Computed values

At the LDA level, orthorhombic Ag8GaInSb4Sn2 (Fmm2, #42) shows a calculated energy band gap of 0.00 eV.

At the TASK level, triclinic CdO6Sn5 (P1, #1) shows a calculated max. energy gap near EF of 1.032 eV and a calculated occupied-unoccupied gap of 1.032 eV.

At the r2SCAN level, tetragonal AlCo2Ge (P4/mmm, #123) shows an a-axis length of 3.818 Å and a unit-cell edge length c of 3.136 Å.

At the MS2 level, ruthenium on the zirconium site (Ru_Zr) in monoclinic zirconium orthogermanate (ZrGeO4) (C2/c, #15) (1 in 4) (remark: doubtful: it includes the strain energy of another functional's geometry) shows a substitution energy of 9.93 eV.

At the r2SCAN level, a neutral copper vacancy defect (Vac_Cu) (site 2 of 3) in orthorhombic copper sesquioxide (Cu2O3) (Cmmm, #65) (30-atom cell) shows a mean outward relaxation of the nearest neighbours around the defect of -0.031 Å and a largest displacement of a host atom of 0.193 Å.

At the PBEsol level, a (010)-oriented orthorhombic AsPrTe surface (Pnma, #62) (4.1 Å film) shows a mean nearest-neighbour (NN) spacing of 2.750 Å, a slab thickness between the outermost nuclei of 3.211 Å and a closest atom–atom distance of 2.348 Å.

At the HSE06 level, indium on the zinc site (In_Zn) (next to 4 Te) in tetragonal HgSeTeZn (P-4m2, #115) (1 in 8) shows a calculated max. energy gap near EF of 0.552 eV and a calculated occupied-unoccupied gap of 0.000 eV.

At the rVV10 level, orthorhombic diindium trisulfide (In2S3) (Cmc21, #36) shows a CBM effective mass of 0.12 m_e.

According to r²SCAN+rVV10, Br substituting for C in AgNCO (P21/m) (1 in 8) has a substitution energy of 4.61 eV.

At the r2SCAN level, tetragonal Cr2RuV3 (P4/mmm, #123) shows a ΔHf of -0.16 eV per atom.

According to r²SCAN+SOC, a neutral zinc vacancy defect (Vac_Zn) (next to 4 Ir, 1 Sr and 5 Zn) in monoclinic Ir5SrZn7 (C2, #5) (26-atom cell, from the pure elements) (remark: doubtful: it includes the strain energy of another functional's geometry) has an energy of formation of 1.12 eV.

At the WC level, a (100)-oriented tetragonal Bi2CaPd4 surface (P42/mnm, #136) (8.0 Å film) (remark: doubtful: it includes the strain energy of another functional's geometry) shows a specific surface energy of 0.89 J m-2.

When undoped BaCu2SnS4 (P3221) is measured, the band gap is 1.88 eV (UV-vis diffuse reflectance). According to DD-r²SCANH, bromine on the sulfur site (Br_S) (site 1 of 2) in trigonal barium copper tin sulfide (BaCu2SnS4) (P3121, #152) (1 in 12) (remark: doubtful: a hybrid seldom loses a moment, so this one has probably kept a false state from its start) has a calculated max. energy gap near EF of 0.743 eV, a calculated occupied-unoccupied gap of 0.000 eV, a net μ_spin per cell of 0.000 μB and a largest local magnetic moment (spin contribution) of 0.000 μB.

According to r2SCAN, monoclinic AlAsGeSr2 (P21/m, #11) has a volume per atom of 29.8 Å3/atom.

At the HSE06 level, a (11-20)-oriented trigonal AgCdNaSe2 surface (P3m1, #156) (8.7 Å film) shows a calculated energy band gap of 2.11 eV.

According to AM05, neutral germanium on the nickel site (Ge_Ni) in cubic nickel digermanide (NiGe2) (Fm-3m, #225) (24-atom cell) has a near-Fermi-level density of states (DOS, window half-width ≈ 0.4 eV) of 0.389 states/eV per atom.

According to DD-r²SCANH, M'-lutetium orthotantalate (P2/c, #13) has a calculated max. energy gap near EF of 6.404 eV and a calculated occupied-unoccupied gap of 6.404 eV.

At the HSE06 level, K incorporated on the Rb sublattice (4-fold site) in PdRb₂O₂ (Cmc2₁) (on 1 of 12 sublattice sites) shows an a-axis length of 3.177 Å, a b lattice parameter of 11.40 Å, a unit-cell edge length c of 10.10 Å, an average bond length at the dopant site (4 nearest neighbors) of 2.720 Å and a change in average atomic volume of -0.850 %.

At the rVV10 level, a two-dimensional (2D) nanosheet of monoclinic I4MgV (P2/m, #10) (2 layers) shows an electron affinity χ of 3.56 eV.

According to PBEsol, a (11-20)-oriented rhombohedral Al3Cu surface (R-3m, #166) (5.6 Å film) (remark: doubtful) has a near-Fermi-level density of states (DOS, window half-width ≈ 0.2 eV) of 0.356 states/eV per atom.

According to HSE06, Te substituting for Se (next to 2 Cu and 2 Ge) in orthorhombic Cu2GeSe3 (Imm2) (1 in 15) has a near-Fermi-level density of states (DOS, window half-width ≈ 0.4 eV) of 0.040 states/eV per atom.

At the PET-OMAD-S (machine-learned potential) level, rhombohedral Ga5P2Sb3 (R3m, #160) shows a compression modulus of 58 GPa.

At the PBEsol level, cubic HLaO (F-43m, #216) shows a ΔHf of -2.24 eV per atom.

At the DD-r²SCANH level, neutral tellurium on the zinc site (Te_Zn) (next to 4 S) in orthorhombic Cd3S4TeZn2 (Imm2, #44) (30-atom cell) shows a calculated max. energy gap near EF of 2.015 eV and a calculated occupied-unoccupied gap of 2.015 eV.

According to vdW-DF2, Se substituting for As (site 2 of 2) in In7As2Sb5 (P1) (1 in 4) (remark: doubtful) has a substitution energy of -0.57 eV.

At the HISS level, a (010)-oriented monoclinic Br2O2Pb4S surface (C2/m, #12) (6.1 Å film) (remark: doubtful: it includes the strain energy of another functional's geometry) shows a specific surface energy of 0.43 J m-2.

At the optPBE-vdW level, monoclinic S3Se2Zn5 (C2, #5) shows a volume per atom of 21.8 Å3/atom.

According to HSE06, CoIn8 (P31m) has a near-Fermi-level density of states (DOS, window half-width ≈ 0.4 eV) of 0.381 states/eV per atom.

According to MACE-MPA-0 (machine-learned potential), the (010) surface of Ta2SnO6 (C2/m) (3.8 Å film) has a specific surface energy of 0.50 J m-2.

At the r2SCAN level, selenium on the phosphorus site (Se_P) in tetragonal trimolybdenum phosphide (Mo3P) (I-42m, #121) (25% Se) shows a near-Fermi-level density of states (DOS, window half-width ≈ 0.4 eV) of 0.698 states/eV per atom.

According to SOGGA, neutral iridium on the copper site (Ir_Cu) in tetragonal CuIrSc2 (P4/mmm, #123) (32-atom cell) has a near-Fermi-level density of states (DOS, window half-width ≈ 0.4 eV) of 0.568 states/eV per atom.

At the PBEsol level, tetragonal In2La4O (I4/mmm, #139) shows a compression modulus of 57 GPa.